Computed values

MgIn<sub>3</sub>GeP<sub>5</sub> (#20); hybrid DFT (HSE06); calculated min. direct gap 1.80 eV; calculated band gap including spin-orbit coupling 1.77 eV; mass density 4.09 g/cm³; ΔE vs. competing phases 12 meV/atom
CrKr2F10 (R-3m); r2SCANh; total magnetic moment per atom 0.0 μB/atom
Ti<sub>2</sub>WTl (#225); DFT (r2SCAN); G 50 GPa; tensile modulus 137 GPa
Cu<sub>2</sub>TiTe<sub>3</sub> (#21); r2SCAN+rVV10; atomic volume 26 Å³/atom; vs expt.: Cu2TiTe3 (C2/m): volume 23.34 Å³/atom (diffraction)
orthorhombic MoRuP; DFT (r2SCAN); mass density 9.36 g/cm³; ΔE vs. competing phases -40 meV/atom; cohesive energy per atom 5.67 eV atom⁻¹; DOS(E<sub>F</sub>) 0.41 per eV per atom
Mn<sub>2</sub>Al<sub>3</sub>Ge (#5), non-spin-polarized; DFT (r2SCAN); mass density 5.65 g/cm³; cohesive energy per atom 3.55 eV atom⁻¹; DOS(E<sub>F</sub>) 1.287 per eV per atom
La<sub>3</sub>Al<sub>2</sub>O<sub>7</sub> (#139); r2SCAN+rVV10; G 110 GPa; tensile modulus 277 GPa
rhombohedral GeSe (#160), wavelength: 670, thickness: 2500, diameter: 30, bias: 5, gap: HSE06, bands: semilocal; a photodiode's simulation (drift-diffusion, with HSE06's gap and AMSET on r2SCAN's bands); photodiode cut-off frequency 5.60 GHz; QE at 670 nm 100 %; bandwidth-efficiency product (BEP) 5.60 GHz; saturation photocurrent per unit area 1272.2 A/cm²